## AgSCO3F3 (R-3)
DFT (LDA) results
volume per atom: 13.1 Å³/atom
experiment: volume = 14.78 Å³/atom (100 K, diffraction)

## Ac4N2O3 (C2/m)
DFT-HSE06 results
calculated E_gap: 2.43 eV

## B5Al3P5As3 (P3m1)
DFT-PBEsol results
bulk modulus: 112 GPa

## Sc2In2S (R-3m), -1% uniaxial strain along [11-20]
DFT-HSE06 results
mean density of states in a window of roughly ±0.2 eV centred on EF: 0.490 states/eV per atom
strain-induced change in total energy: 0.636 meV atom⁻¹
uniaxial stress (+ tensile, − compressive): -0.862 GPa

## In6GaSb7 (R3m)
DFT-r2SCAN results
remark: metallic, and in good metals electrons carry most of the heat; the lattice part leaves out scattering by electrons, so may be too high
min. optical phonon freq. at Γ (imag. as negative): 21.20 cm^-1
direction-averaged lattice contribution to the thermal conductivity at room temperature: 11.02 W m⁻¹ K⁻¹
basal-plane (⊥ c) lattice thermal conductivity at room temperature: 11.60 W m⁻¹ K⁻¹
c-axis κ_lat at room temperature: 9.851 W m⁻¹ K⁻¹
directionally averaged lattice thermal conductivity at room temperature without isotope scattering: 11.08 W m⁻¹ K⁻¹

## Hf3TiC4 (P4/mmm)
DFT-r2SCAN results
mean density of states in a window of roughly ±0.2 eV centred on EF: 0.129 states/eV per atom

## InGa2Al3Sb6 (P3m1), +2% biaxial strain in the (11-20) plane, other dimensions held
DFT-PBEsol results
remark: without LO-TO splitting
top zone-centre optical mode: 305 cm^-1

## TiMo3S6Te2 (P3m1), +3% biaxial strain in the (0001) plane, other dimensions held
HSE06+D3(BJ) results
calculated E_gap: 0.00 eV

## InSn (P4/mmm), +2% uniaxial strain along [100]
optPBE-vdW results
remark: doubtful: the k-mesh, or the interpolation on it, may be too coarse
min. optical phonon freq. at Γ (imag. as negative): 22.84 cm^-1

## In3GaAsP3 (R3m)
DFT-PBEsol results
remark: doubtful
c-axis κ_lat at room temperature: 13.96 W m⁻¹ K⁻¹

## Bi3SbTe4Br4 (Cm)
rVV10 results
volume per atom: 36.2 Å³/atom

## BaMg3La2 (P4/mmm), -1.5% uniaxial strain along [110]
OFR2 results
volume per atom: 33.0 Å³/atom

## Sc2In3YN6 (C2/m)
DFT-HSE06 results
calculated smallest direct gap: 3.406 eV

## BaSbAsO6 (P312)
DFT-HSE06 results
remark: doubtful: it includes the strain energy of another functional's geometry
E_form: -1.85 eV/atom

## Ag2WSe4 (I-42m)
DFT-HSE06 results
remark: doubtful
average electron effective mass: 1.14 m0

## BeMg3SeTeS2 (Cm), +1.6% uniaxial strain along [010]
DFT-HSE06 results
calculated E_gap: 3.50 eV

## Ga5P4Sb (I-4)
DFT-PBEsol results
harmonic average of the effective mass of holes over crystal directions: 0.188 m0
Hill shear modulus: 47.66 GPa
isotropic Young's modulus in the Voigt–Reuss–Hill (VRH) scheme: 118.4 GPa
stiffness matrix element C11: 130.6 GPa
stiffness matrix element C12: 44.18 GPa

## Ti3InZn2 (P4/mmm)
HISS results
calculated E_gap: 0.00 eV

## ZrPbO4 (I-4m2)
DFT-PBEsol results
remark: doubtful
harmonic average of the effective mass of holes over crystal directions: 3.585 m0

## B2NP (Pmc21), -2.4% biaxial strain in the (100) plane
DFT-HSE06 results
calculated E_gap: 1.68 eV

## Ba2PdCu (R3m)
SevenNet-0 (machine-learned potential) results
remark: without LO-TO splitting
top zone-centre optical mode: 115 cm^-1

## Ba3B2Ti3O12 (P-62m)
DFT-r2SCAN results
remark: without LO-TO splitting
top zone-centre optical mode: 1327 cm^-1

## Ti3Sn (Pm-3n)
DFT-r2SCAN results
E_form: -0.32 eV/atom

## Au2GaAlSe4 (I-42m)
B1WC results
calculated smallest direct gap: 0.302 eV

## CdZn4Se4Te (R3m), at 1.5 GPa
CHGNet 0.3.0 (machine-learned potential) results
volume per atom: 25.0 Å³/atom

## Sr4ZnS5 (I4/mmm)
DFT-PBEsol results
volume per atom: 24.8 Å³/atom

## RbK2NaBr4 (P2/m)
GW (G0W0 from r2SCAN) results
calculated E_gap: 7.04 eV

## MgBiS2Br (C2/m)
r2SCANh results
volume per atom: 24.0 Å³/atom

## CoNiB2 (Pmn21)
DFT-r2SCAN results
volume per atom: 7.7 Å³/atom

## BaZr2As2 (I4/mmm)
DFT-r2SCAN results
volume per atom: 26.8 Å³/atom

## B11 TiAu, +1.12% shear strain between [110] and [001]
DFT-PBEsol results
min. optical phonon freq. at Γ (imag. as negative): 104.8 cm^-1

## Au2Sn3In (P-6m2)
SevenNet-l3i5 (machine-learned potential) results
E_form: -0.03 eV/atom